Computed values

When B1 zinc oxide (under uniaxial strain of -0.5% in the [111] direction) is calculated with PBEsol+D3(BJ), the cell volume per atom is 9.5 Å³ per atom. Experiment gives unstrained ZnO (P63mc) a volume of 11.90 Å³/atom (293 K, diffraction).
When YTaN2O (Pmc21) is calculated with r2SCAN (remark: doubtful), the average electron effective mass is 1.05 m0.
We ran r2SCAN on LaZnGe (P63/mmc) and found that its ρ_calc is 6.622 g/cc, its average nearest-neighbour interatomic distance is 2.741 Å, its lattice constant a is 4.257 Å, its c-axis lattice parameter is 8.851 Å and its mean distance d_avg of the 12 nearest atoms from the La site is 3.307 Å.
We ran r2SCAN on Sc6AsP2Sb3 (C2/m) (-1% biaxial strain in the (010) plane) and found that its lattice constant a is 6.758 Å, its cell parameter along the b axis is 11.90 Å, its c-axis lattice parameter is 6.914 Å, its ρ_calc is 4.874 g/cc, its average nearest-neighbour interatomic distance is 2.732 Å and its d_min(P–first shell) is 2.672 Å.
We ran PBEsol on NbAl6 (C2/m) and found that its Debye temperature from elastic constants is 428.4 K.
We ran SevenNet-l3i5 (machine-learned potential) on K2ZrTaO6 (Fm-3m) (+2.25% (001) biaxial strain) and found that its cell volume per atom is 14.6 Å³ per atom.
When PdNi3Ge2 (P3m1) is calculated with optPBE-vdW, the density of states within about 0.4 eV of the Fermi energy is 0.526 states/eV per atom.
When MoFe4Au (F-43m) is calculated with MACE-MPA-0 (machine-learned potential), the Voigt–Reuss–Hill shear modulus is 94.92 GPa, the polycrystalline Young's modulus (Hill) is 244.0 GPa, the elastic constant C11 is 294.6 GPa, the elastic constant C12 is 137.0 GPa, the elastic constant C44 is 107.5 GPa and the Poisson's ratio (Voigt–Reuss–Hill average) is 0.285.